How well do first-principles methods describe C6H8N2 (P21/c)?

Volume. In the lab it is 9.10 Å³/atom (5 K, diffraction). Calculations give 8.68 Å³/atom with r2SCAN+rVV10.